Calculated properties

At the GFN1-xTB (tight binding) level, 3R-WS$_2$ in No. 160 (+1.5% shear strain between [1-100] and [11-20]) shows a theoretical E$_g$ (direct) of 2.077 eV. Experiment gives unstrained WS2 (3R, R3m) a smallest direct gap of 2.06 eV (77 K, A exciton transition energy, exciton binding not added).
According to PBEsol, Li$_2$KRbSe$_2$ in No. 99 (+3% biaxial strain in the (110) plane) has a theoretical E$_g$ (direct) of 2.235 eV.
At the BLYP level, AlSc$_2$N$_3$ in No. 139 (+0.75% uniaxial strain along [001]) shows a theoretical E$_g$ (direct) of 0.535 eV.
According to r2SCAN0, ZnSnSe$_2$ in No. 160 (on the lattice of SnZnS2) has a theoretical E$_g$ (direct) of 1.766 eV.
According to HSE06, InGaAl2N4 in P-42m has a theoretical E$_g$ (direct) of 3.133 eV.
According to r2SCAN, GaNaRb$_2$I$_4$ in No. 10 (at 4 GPa) has a theoretical E$_g$ (direct) of 3.213 eV.
At the HSE06 level, CdTl$_2$F$_4$ in No. 139 (on the lattice of Tl2ZnF4) shows a theoretical E$_g$ (direct) of 4.606 eV.
According to TPSS, GeSn$_3$S$_7$Se in No. 156 has a theoretical E$_g$ (direct) of 0.790 eV.
According to HSE06+D3, SiH in R-3m has a theoretical E$_g$ (direct) of 3.157 eV.
According to PBEsol, AlGaIn2O6 in P-6m2 has a theoretical E$_g$ (direct) of 2.107 eV.
At the HSE06 level, beta-Ga$_2$O$_3$ in No. 12 (+2% uniaxial strain along [010]) shows a theoretical E$_g$ (direct) of 4.112 eV. When unstrained Ga2O3 (β, C2/m) is measured, the smallest direct gap is 4.9 eV (ARPES).
At the CAM-B3LYP level, ordered Mg$_{0.5}$Zn$_{0.5}$O in No. 187 shows a theoretical E$_g$ (direct) of 6.915 eV. Experimentally, Mg0.5Zn0.5O (alloy, P63mc) has a band gap of 4.5 eV (film).
According to DSH, AuSbS$_2$ in No. 62 has a theoretical E$_g$ (direct) of 1.401 eV.
At the HSE06 level, Ba$_3$As$_2$O$_8$ in No. 166 shows a theoretical E$_g$ (direct) of 6.492 eV.
At the AM05 level, Zn$_7$S$_3$Te$_4$ in No. 44 (+1.5% shear strain between [001] and [100]) shows a theoretical E$_g$ (direct) of 0.606 eV.
According to HSE06, VRhBa$_2$O$_6$ in No. 225 has a theoretical E$_g$ (direct) of 1.871 eV, an isotropic shear modulus μ (Hill approximation) of 96.45 GPa, a polycrystalline Young's modulus (Hill) of 246.2 GPa, a C$_{11}$ of 293.1 GPa, a C$_{12}$ of 128.6 GPa and a C$_{44}$ of 107.3 GPa.
According to HSE06, LuCaNaH$_6$ in No. 174 (at 5 GPa) has a theoretical E$_g$ (direct) of 4.811 eV.
At the DD-r2SCANH level, Na2CdSTe in P3m1 (+3.38% shear strain between [1-100] and [0001]) shows a theoretical E$_g$ (direct) of 2.806 eV.
According to PBEsol+D3(BJ), PbTl$_2$HgBr$_4$ in No. 12 (-0.75% biaxial strain in the (010) plane) has a theoretical E$_g$ (direct) of 2.060 eV.
At the HISS level, Sc3In2GaN6 in P3m1 shows a theoretical E$_g$ (direct) of 2.877 eV.
According to HSE06, In5GaN6 in P31m has a theoretical E$_g$ (direct) of 1.008 eV.
At the RS-DDH level, Cs2TiCl6 in P-3m1 shows a theoretical E$_g$ (direct) of 4.832 eV.
According to PBE0, BrCl in No. 63 (+1% biaxial strain in the (100) plane) has a theoretical E$_g$ (direct) of 4.001 eV.
At the SCAN0 level, Ca$_3$SiO in No. 74 (-2% biaxial strain in the (001) plane) shows a theoretical E$_g$ (direct) of 1.185 eV. When unstrained Ca3SiO (Imma) is measured, the band gap is 0.87 eV (powder, diffuse reflectance).